First-principles data

AM05 predicts that Cu2CdGeTe4 (No. 40) (remark: doubtful: it includes the strain energy of another functional's geometry) has a formation energy of 0.0 eV/atom.

SevenNet-0 (machine-learned potential) gives LiAu2 (No. 227) a lowest optical phonon at the zone centre (negative if imaginary) of 18.82 cm⁻¹.

r²SCAN gives Au7Pd2In2 (No. 12) a volume of 19 Å³/atom.

HSE gives HgZnSSe (R3m) a lattice constant a of 4.086 Å, a lattice constant c of 61.05 Å, a density of 6.382 g/cm³ and a mean distance to the nearest neighbour of 2.465 Å.

TM predicts that NiNa2Mn2O6 (No. 146) (keeping the NiAg2Mn2O6 lattice) has a net magnetic moment of 0.2 μB/atom.

PET-OMat-S (machine-learned potential) predicts that CoPtNi2Si4 (No. 6) (-2% [100] uniaxial strain) has a volume of 13 Å³/atom.

GGA-PBEsol gives AgCuCl6 (R-3) (at 4.5 GPa) a density of states within about 0.2 eV of the Fermi level of 0.944 states/eV per atom.

PBEsol+DMFT predicts that Cr3Ni (No. 223) has a largest lasting moment of a d shell in the paramagnet of 0.325 μB, a largest instantaneous moment of a d shell of 2.014 μB and a mass enhancement of the quasiparticles of 1.419.

GGA-PBEsol gives VGeO4 (No. 47) a volume of 10 Å³/atom.

GGA-PBEsol gives Au6CuAl2 (No. 12) (under biaxial strain of +1.2% in the (001) plane) a volume of 16 Å³/atom.

r²SCAN predicts that CsMg2Pb2As3 (No. 47) (keeping the CsMg2Cd2As3 lattice) has a mean distance to the nearest neighbour of 2.894 Å and a mean distance from the Pb site to its 4 nearest neighbours of 2.846 Å.

r²SCAN predicts that brookite TiO2 (No. 61) (under biaxial strain of +0.75% in the (001) plane) has a volume of 11 Å³/atom. Experimentally, unstrained TiO2 (Pbca) has a volume of 10.72 Å³/atom (diffraction).

r²SCAN+rVV10 predicts that TiMoSe4 (No. 35) (keeping the WMoSe4 lattice) has a mean distance to the nearest neighbour of 2.521 Å and a mean distance from the Ti site to its 6 nearest neighbours of 2.542 Å.

rev-vdW-DF2 gives ScSb3Se4Te2 (No. 8) a volume of 29 Å³/atom.

HLE17 predicts that NaSrSbCl6 (P312) (on the lattice of NaCaSbCl6) (remark: doubtful) has a hole mass (harmonic mean over directions) of 1.715 m_e.

r²SCAN predicts that Ba2CuO3 (Immm) (+2.4% biaxial strain in the (001) plane) has a longest distance from O to its first shell of neighbours of 2.107 Å and a strain normal to the (001) plane of -1.708 %.

rVV10 gives C16H10ZnN4O2 (No. 2) (remark: doubtful) a mean electron effective mass of 5.03 m_e.

PBE0 predicts that LiReO4 (No. 110) has a bulk modulus of 26 GPa.

GGA-PBEsol predicts that TiCoNi (I4mm) (at 7.5 GPa) has a net magnetic moment of 0.3 μB/atom.

r²SCAN+D3(BJ) predicts that C8H10N2O3 (Cc) (at 4 GPa) has a lattice constant a of 13.26 Å, a density of 1.719 g/cm³, a mean distance to the nearest neighbour of 1.132 Å, a shortest distance from N to its first shell of neighbours of 1.027 Å, a longest distance from N to its first shell of neighbours of 1.352 Å and a change in volume of -17.02 %. When C8H10N2O3 (Cc) is measured, a = 14.15, b = 9.285, c = 8.108 Å (single crystal, 223 K, single-crystal X-ray diffraction, on the paper's own axes).

r²SCAN gives Al4BNP4 (R3m) (remark: doubtful) a mean electron effective mass of 0.28 m_e.

PET-OMAD-S+D3(BJ) (machine-learned potential) predicts that AgCN (R3m) (+0.5% biaxial strain in the (11-20) plane) (remark: doubtful: it relaxed to a cell whose proportions differ from the given one's by over 8%) has an energy relative to the unstrained cell of 0.723 meV/atom and a mean in-plane stress, positive in tension of 1.342 GPa.

PET-OMAD-S (machine-learned potential) gives ZnGaSnBi3 (Imm2) (remark: without LO-TO splitting) a highest zone-center phonon frequency of 172 cm-1.

r²SCAN gives Cs2PdSe2 (No. 71) a mean electron effective mass of 1.00 m_e.